Calculated properties

Within DFT-r2SCAN, InAl5P3Sb3 [#156] (+0.8% (0001) biaxial strain) is found to have a lattice constant a of 4.182 Å, a lattice constant c of 20.50 Å, a density of 3.785 g/cm³, a mean distance to the nearest neighbour of 2.495 Å, a shortest distance from In to its first shell of neighbours of 2.553 Å and a longest distance from In to its first shell of neighbours of 2.714 Å. HfPd8 [#139] (under uniaxial strain of +3% in the [001] direction) was studied in DFT-r2SCAN, where its lattice constant a equals 8.262 Å, its lattice constant c equals 4.065 Å, its density equals 12.32 g/cm³, its mean distance to the nearest neighbour equals 2.741 Å, its shortest distance from Pd to its first shell of neighbours equals 2.735 Å and its longest distance from Pd to its first shell of neighbours equals 2.833 Å. Pb4Zn3Se7 [#160] (P = 2 GPa) was studied in DFT-PBEsol, where its lattice constant a equals 3.987 Å, its lattice constant c equals 70.28 Å, its density equals 8.125 g/cm³, its mean distance to the nearest neighbour equals 2.799 Å, its shortest distance from Pb to its first shell of neighbours equals 2.965 Å and its longest distance from Pb to its first shell of neighbours equals 3.004 Å. SrAg2SeTe [#156] was studied in DFT-HSE06, where its lattice constant a equals 4.588 Å, its lattice constant c equals 7.489 Å, its density equals 6.204 g/cm³, its mean distance to the nearest neighbour equals 2.875 Å, its shortest distance from Te to its first shell of neighbours equals 2.852 Å and its longest distance from Te to its first shell of neighbours equals 2.858 Å. Within DFT-PBEsol, NaHgSe [#12] (under uniaxial strain of -1% in the [001] direction) is found to have a lattice constant a of 7.350 Å, a lattice constant b of 5.373 Å, a lattice constant c of 8.323 Å, a density of 6.126 g/cm³, a mean distance to the nearest neighbour of 2.631 Å and a shortest distance from Hg to its first shell of neighbours of 2.510 Å. MgTaRh2 [#225] was studied in DFT-r2SCAN, where its lattice constant a equals 6.250 Å, its density equals 11.18 g/cm³ and its mean distance to the nearest neighbour equals 2.707 Å. Within HSE06+D3, C20H14N2 [#2] is found to have a lattice constant a of 5.705 Å, a lattice constant b of 8.853 Å, a lattice constant c of 13.09 Å, a density of 1.431 g/cm³, a mean distance to the nearest neighbour of 1.143 Å and a shortest distance from C to its first shell of neighbours of 1.082 Å. As measured, it has a = 5.752, b = 8.88, c = 13.167 Å (single crystal, 296 K, single-crystal X-ray diffraction, on the paper's own axes). Within DFT-r2SCAN, LiLa2NbO6 [#14] (under uniaxial strain of +1% in the [001] direction) is found to have a lattice constant a of 5.622 Å, a lattice constant b of 5.738 Å, a lattice constant c of 9.798 Å, a density of 6.095 g/cm³, a mean distance to the nearest neighbour of 2.085 Å and a shortest distance from La to its first shell of neighbours of 2.385 Å. Experiment gives LiLa2NbO6 (P21/c) a = 5.616, b = 5.767 Å (293 K, neutron powder diffraction, on the paper's own axes). Within r2SCAN+D3(BJ), CBr3F [#62] (P = 6 GPa) is found to have a lattice constant a of 7.481 Å, a lattice constant b of 8.938 Å, a lattice constant c of 5.991 Å, a density of 4.489 g/cm³, a mean distance to the nearest neighbour of 1.687 Å and a shortest distance from F to its first shell of neighbours of 1.340 Å. When CBr3F (Pnma) is measured, a = 8.493, b = 9.644, c = 6.227 Å (1.5 K, powder neutron diffraction, on the paper's own axes). CS2 [#64] (-0.8% (001) biaxial strain) was studied in HSE06+D3, where its lattice constant a equals 6.581 Å, its lattice constant b equals 5.528 Å, its density equals 1.433 g/cm³, its mean distance to the nearest neighbour equals 1.542 Å, its shortest distance from C to its first shell of neighbours equals 1.542 Å and its longest distance from C to its first shell of neighbours equals 1.542 Å. As measured, CS2 (Cmce) has a = 6.344, b = 5.524, c = 8.997 Å (single crystal, 143 K, single-crystal X-ray diffraction, on the paper's own axes). As measured, unstrained CS2 (Cmce) has a density of 1.554 g/cm³. Within r2SCAN+rVV10, C6H8Cl2N2Pd [#13] is found to have a lattice constant a of 6.938 Å, a lattice constant b of 10.37 Å, a lattice constant c of 6.573 Å, a density of 2.236 g/cm³, a mean distance to the nearest neighbour of 1.277 Å and a β of the conventional cell of 116.3 °. When it is measured, a = 7.073, b = 10.408, c = 6.702 Å (single crystal, 296 K, single-crystal X-ray diffraction, on the paper's own axes). Within DFT-PBEsol, FeNbGe2 [Pmmn] (spins parallel) is found to have a lattice constant a of 3.624 Å, a lattice constant b of 3.624 Å, a lattice constant c of 9.049 Å, a density of 8.216 g/cm³ and a mean distance to the nearest neighbour of 2.541 Å. Within DFT-r2SCAN, NaLaSn2O6 [#123] is found to have a lattice constant a of 4.025 Å, a lattice constant c of 8.162 Å, a density of 6.220 g/cm³ and a mean distance to the nearest neighbour of 2.175 Å. Within DFT-r2SCAN, Pt9LiAg2 [#164] is found to have a lattice constant a of 5.562 Å, a lattice constant c of 6.831 Å, a density of 17.95 g/cm³, a mean distance to the nearest neighbour of 2.750 Å, a shortest distance from Pt to its first shell of neighbours of 2.738 Å and a longest distance from Pt to its first shell of neighbours of 2.846 Å. Within DFT-r2SCAN, Cu2HgSnS2Se2 [#1] (P = 2 GPa) is found to have a lattice constant a of 6.858 Å, a lattice constant b of 6.906 Å, a lattice constant c of 7.960 Å, a density of 6.223 g/cm³, a mean distance to the nearest neighbour of 2.358 Å and a shortest distance from Sn to its first shell of neighbours of 2.443 Å. Bi2InS4I [#12] (-3% (001) biaxial strain) was studied in DFT-r2SCAN, where its lattice constant a equals 12.34 Å, its lattice constant b equals 3.835 Å, its lattice constant c equals 10.04 Å, its density equals 6.102 g/cm³, its mean distance to the nearest neighbour equals 2.723 Å and its shortest distance from I to its first shell of neighbours equals 3.403 Å.